Calculated properties

Q: What does DFT (PBEsol) give for tetragonal SnAlAgTe$_4$ (I$\bar{4}$, no. 82)?
A: The V/N is 32.1 Å^3/atom.

Q: What does r2SCAN meta-GGA give for a hexagonal TiZr$_5$N$_6$(21$\bar{3}$0) slab (P6$_3$/mcm, no. 193)?
A: The surface energy γ is 2.20 J/m2.

Q: What does r2SCAN meta-GGA give for Gd2Co7-type Fe$_7$Th$_2$?
A: The V/N is 16.0 Å^3/atom.
Experimentally, Fe7Th2 (P63/mmc) has a volume of 16.08 Å³/atom (diffraction).

Task: estimate the r2SCAN meta-GGA result for InGa7O12 (P-1).
Answer: calculated band gap E$_g$ 2.79 eV

Task: estimate the r2SCAN+rVV10 result for triclinic CaAs$_2$P (P$\bar{1}$, no. 2).
Answer: formation enthalpy -0.69 eV per atom

Q: What does PBEsol+DMFT at 600 K with a fixed double counting, paramagnetic give for orthorhombic Ti$_2$CaO$_4$ (Cmcm, no. 63)?
A: The energy gap from paramagnetic DMFT is 0.0 eV, the mass enhancement m*/m from DFT+DMFT is 1.46, the electronic specific heat coefficient γ per formula unit from dynamical mean-field theory is 10.1 mJ/(mol K²), the instantaneous local moment from dynamical mean-field theory is 1.356 Bohr magnetons and the long-lived local magnetic moment (DMFT) is 0.22 Bohr magnetons.

Task: estimate the r2SCAN meta-GGA result for tetragonal Al$_4$FeY$_2$Ge$_2$ (I4/mmm, no. 139).
Answer: site magnetic moment (max.) 1.18 Bohr magnetons, μ_0M_s 0.00 T, magnitude of the spin polarization at the Fermi level 0.00 % and energy of the lowest non-ferromagnetic order relative to the ferromagnetic state -48 meV per magnetic atom

Q: What does HSE06 hybrid DFT give for orthorhombic Sr$_3$As$_4$ (Fdd2, no. 43)?
A: The calculated minimum vertical gap between the valence and conduction bands is 1.42 eV.

Task: estimate the r2SCAN meta-GGA result for cubic AlSc$_3$O$_6$ (Ia$\bar{3}$, no. 206).
Answer: total magnetic moment per atom 0.00 μB/atom

Task: estimate the r2SCAN+U result for triclinic V$_3$InO$_8$ (P1, no. 1).
Answer: site magnetic moment (max.) 0.83 Bohr magnetons and μ_0M_s 0.16 T

Task: estimate the r2SCAN meta-GGA result for orthorhombic PtTc$_3$Ti$_4$ (Pmmm, no. 47).
Answer: formation enthalpy -0.75 eV per atom

Task: estimate the r2SCANh result for rhombohedral FeCa$_3$O$_6$ (R$\bar{3}$, no. 148) (remark: the magnetic order is undecided).
Answer: total magnetic moment per atom 0.40 μB/atom

Q: What does r2SCAN meta-GGA give for tetragonal InPt$_5$Si (P4/mmm, no. 123)?
A: The V/N is 15.9 Å^3/atom.

Task: estimate the r2SCAN+rVV10 result for a hexagonal Nb$_4$TiS$_8$(0001) slab (P6$_3$/mmc, no. 194).
Answer: work function φ 3.85 eV

Task: estimate the G0W0@HSE06 result for monoclinic VCa$_2$O$_3$ (C2/m, no. 12) (start: HSE06).
Answer: QP energy gap E$_g$ from HSE06-based G0W0 4.11 eV, minimum spin-conserving direct band gap (HSE06+G0W0) 4.13 eV, CBM exchange splitting (G0W0, HSE06 starting point) 0.00 eV and VBM exchange splitting ΔE$_{ex}$ (G₀W₀/HSE06) 0.00 eV

Q: What does r2SCAN meta-GGA give for Ti4CrC4 (I4/m)?
A: The mass density is 4.90 g cm⁻³, the energy above the convex hull of competing phases is 81 meV per atom, the cohesive energy is 6.64 eV per atom and the Fermi-level density of states is 0.25 per eV per atom.

Q: What does r2SCAN meta-GGA give for MgZr2H6 (P-3m1)?
A: The total magnetic moment per atom is 0.00 μB/atom.

Q: What does the RPA on the bulk modulus (on r2SCAN's orbitals) give for cubic AuSr$_2$Sb (Fm$\bar{3}$m, no. 225)?
A: The random phase approximation (RPA) bulk modulus B is 42 GPa.

Task: estimate the r2SCAN meta-GGA result for monoclinic Ag$_3$SrSb$_2$ (C2/m, no. 12).
Answer: mass density 7.33 g cm⁻³, cohesive energy 2.95 eV per atom and Fermi-level density of states 0.496 per eV per atom

Task: estimate the HSE06 hybrid DFT result for tetragonal Na$_4$OCl$_2$ (I4/mmm, no. 139).
Answer: calculated minimum vertical gap between the valence and conduction bands 3.59 eV

Task: estimate the HSE06 hybrid DFT result for Ca2HfO4 (Pbam).
Answer: calculated band gap E$_g$ 5.48 eV

Task: estimate the HSE06 hybrid DFT result for monoclinic MoLaN$_3$ (C2/c, no. 15).
Answer: V/N 16.3 Å^3/atom

Q: What does r2SCAN meta-GGA give for cubic Pd$_7$Mn (Fm$\bar{3}$m, no. 225)?
A: The V/N is 14.9 Å^3/atom.

Q: What does r2SCAN meta-GGA give for a tetragonal GaCoMg(001) slab (P4$_1$22, no. 91)?
A: The work function φ is 3.92 eV.